Calculated properties

[r²SCAN+D3(BJ)-ATM+SOC] Hf3S3Se2Te (R3): formation energy = -1.61 eV/atom
[r²SCAN+rVV10] Co3NiCu2In2 (Fmmm) (remark: doubtful: it relaxed to a cell whose proportions differ from the given one's by over 8%): formation energy = 0.12 eV/atom
[PET-OMat-S (machine-learned potential)] Ga2AlBP4 (No. 156): formation energy = -0.27 eV/atom
[SevenNet-l3i5 (machine-learned potential)] Pd5Pb7 (I4mm): formation energy = -0.24 eV/atom
[PET-OMat-S (machine-learned potential)] rock-salt scandium monophosphide: formation energy = -1.50 eV/atom [measured: formation enthalpy = -343 kJ/mol (298 K, Knudsen effusion at 1767-2209 K)]
[MS2] YHfPt4Ge2 (No. 187) (remark: doubtful: it includes the strain energy of another functional's geometry): formation energy = -0.95 eV/atom
[DFT (LDA)] SnVS4 (P2/m) (remark: doubtful: it includes the strain energy of another functional's geometry): formation energy = -0.62 eV/atom
[DFT-PBEsol] Na2MnSnI6 (No. 146): formation energy = -0.91 eV/atom
[DFT (LDA)] ordered Hg0.75Zn0.25S0.25Te0.75 (No. 160) (remark: doubtful: it includes the strain energy of another functional's geometry): formation energy = -0.23 eV/atom
[BEEF-vdW] Hf2CN4 (No. 164): formation energy = -1.13 eV/atom
[DFT (LDA)] ZrNiSi (P4/nmm): formation energy = -0.95 eV/atom
[MACE-MPA-0 (machine-learned potential)] Ti2Au3 (C2/m): formation energy = -0.32 eV/atom
[DFT (LDA)] W3Cr (No. 65) (remark: doubtful: it includes the strain energy of another functional's geometry): formation energy = 0.09 eV/atom
[DFT-PBEsol] ordered Zn0.75Cd0.25AlAsO (No. 1): formation energy = -0.97 eV/atom
[PET-OMat-S (machine-learned potential)] ordered Si0.5Ge0.125Sn0.375 (No. 8): formation energy = 0.15 eV/atom
[PET-MAD-S 1.6 (machine-learned potential)] La3LuSe4F4 (Imm2): formation energy = -3.21 eV/atom
[LAK] Co3CuAl4 (No. 123) (remark: doubtful: it includes the strain energy of another functional's geometry): formation energy = -0.36 eV/atom
[DFT-r2SCAN] In2SnTe2S3 (P1): formation energy = -0.43 eV/atom
[DFT-r2SCAN] Ga2SbTe4 (I4/m): formation energy = -0.20 eV/atom
[r²SCAN-L] TiNbZn2 (No. 123) (remark: doubtful: it includes the strain energy of another functional's geometry): formation energy = -0.17 eV/atom
[r²SCAN+SOC] Ag2Cu2TiTe4 (No. 121): formation energy = -0.35 eV/atom
[DFT-r2SCAN] MgSc2Ir (Fm-3m): formation energy = -0.62 eV/atom
[WC] Sr2PdPtSn6 (Amm2) (remark: doubtful: it includes the strain energy of another functional's geometry): formation energy = -0.64 eV/atom
[r²SCAN+D4] B4Se4Cl3F (No. 38): formation energy = -0.76 eV/atom